Task: estimate the LAK result for delafossite PdCoO2 (space group R-3m) (remark: doubtful).
Answer: density of states N(E) averaged over approximately EF ± 0.2 eV 0.145 states/eV per atom

Task: estimate the PET-MAD-S 1.6 (machine-learned potential) result for a sheet of ZnHgBr4 (+1.2% biaxial strain in its plane) (remark: without LO-TO splitting).
Answer: top zone-centre optical mode 175 1/cm

Task: estimate the DFT-r2SCAN result for Y3Sc2AlN6 (yttrium scandium aluminum nitride) (space group Cm, #8) (+1.6% biaxial strain in the (100) plane, other dimensions held).
Answer: elastic strain energy 8.573 meV per atom and average in-plane stress (tensile positive) 6.767 GPa

Task: estimate the DFT-PBE result for CGeSi2 (space group Pmn21, #31) (-1.5% biaxial strain in the (001) plane).
Answer: lattice parameter a 3.386 Å, lattice parameter b 7.060 Å, lattice parameter c 4.963 Å, ρ_calc 3.942 g/cm^3, mean NN distance 2.019 Å and d_min(C–first shell) 1.907 Å

Task: estimate the DFT-PBE result for CoNiSi4 (space group C2/m).
Answer: lattice parameter a 12.64 Å, lattice parameter b 3.811 Å, lattice parameter c 6.609 Å, ρ_calc 4.872 g/cm^3, mean NN distance 2.318 Å and ∠(a, c) of the conventional cell 100.1 °

Task: estimate the GFN1-xTB (tight binding) result for Sn3Ge4Si3 (space group Cm) (remark: without LO-TO splitting).
Answer: top zone-centre optical mode 361 1/cm

Q: What does PET-OMat-S (machine-learned potential) give for SnBi intermetallic (space group Pm-3m, #221)?
A: The ΔEf is 0.1 eV per atom.

Q: What does DFT-PBEsol give for Sc2AlN3 (space group C2/m) (-3% uniaxial strain along [100])?
A: The elastic strain energy is 12.94 meV per atom and the stress along the uniaxial loading direction (positive for tension) is -13.25 GPa.

Q: What does DFT-PBEsol give for GaAl (space group R-3m) (remark: doubtful: the k-mesh, or the interpolation on it, may be too coarse)?
A: The lowest ω_opt(Γ) (< 0 if imaginary) is 91.73 1/cm.

Q: What does DFT-PBEsol give for CMgSeSn (space group R3m, #160) (-0.8% uniaxial strain along [11-20])?
A: The lowest ω_opt(Γ) (< 0 if imaginary) is 94.42 1/cm.

Task: estimate the rVV10 result for Ga2Al4N3Sb3 (space group P3m1) (at 0.5 GPa).
Answer: density of states N(E) averaged over approximately EF ± 0.4 eV 0.309 states/eV per atom

Task: estimate the vdW-DF-cx result for ZnSnO2 (space group P4mm).
Answer: theoretical lowest direct bandgap 1.780 eV

Task: estimate the DFT-PBEsol result for a 2D slab of GaSbSeTe2 (on the lattice of InSbSeTe2).
Answer: lowest ω_opt(Γ) (< 0 if imaginary) -28.12 1/cm

Task: estimate the PET-OMAD-S (machine-learned potential) result for wurtzite InAs (space group P63mc) (remark: without LO-TO splitting).
Answer: top zone-centre optical mode 209 1/cm
When InAs (P63mc) is measured, the highest zone-centre phonon is 217.2 cm⁻¹ (nanostructure, 78 K, Raman scattering).

Task: estimate the PET-OMat-S+D3(BJ) (machine-learned potential) result for Bi2O2Se (space group I4/mmm).
Answer: cell volume per atom 18 Å³ per atom
When it is measured, the volume is 18.49 Å³/atom (diffraction).

Task: estimate the AM05 result for fluorite CdF2.
Answer: cell volume per atom 13 Å³ per atom
As measured, it has a volume of 13.03 Å³/atom (diffraction).

Task: estimate the PW91 result for a 2D slab of SSeV.
Answer: net magnetic moment μ 0.3 μB/atom

Q: What does DFT-PBEsol give for Li2O3Si (space group Cmc21, #36) (-2.4% biaxial strain in the (001) plane)?
A: The cell volume per atom is 10 Å³ per atom.
In the lab, unstrained Li2O3Si (Cmc21) shows a volume of 9.84 Å³/atom (diffraction).

Q: What does DFT (LDA) give for Al2BrP (space group R-3m, #166) (at 2 GPa)?
A: The cell volume per atom is 19 Å³ per atom.

Task: estimate the WC result for WRe3O12 (tungsten rhenium oxide) (space group Pmm2, #25) (remark: doubtful: it includes the strain energy of another functional's geometry).
Answer: ΔEf -1.8 eV per atom

Q: What does revTPSS give for CaTiO3 (calcium titanium oxide) (space group Pm-3m, #221) (on the lattice of CaSnO3)?
A: The theoretical band gap is 1.7 eV.
As measured, unstrained CaTiO3 (orthorhombic perovskite, Pnma) has a band gap of 3.5 eV.

Task: estimate the MACE-MPA-0 (machine-learned potential) result for HgO (space group P63mc).
Answer: Voigt–Reuss–Hill shear modulus 7.01 GPa, Hill-averaged Young's modulus 20.45 GPa, energy difference ΔE with respect to the zincblende phase -13.00 meV per atom, Poisson's ratio (Hill) 0.458, polycrystalline longitudinal sound velocity 3.075 km/s and transverse wave speed cT in a polycrystalline solid 0.853 km/s

Task: estimate the PET-MAD-S 1.6 (machine-learned potential) result for CMo2N3Ti2 (space group Pmm2, #25).
Answer: lowest ω_opt(Γ) (< 0 if imaginary) -91.96 1/cm

Q: What does DFT-PBEsol give for Heusler MnNi2Sn?
A: The cell volume per atom is 13 Å³ per atom.
In the lab, it shows a volume of 13.85 Å³/atom (diffraction).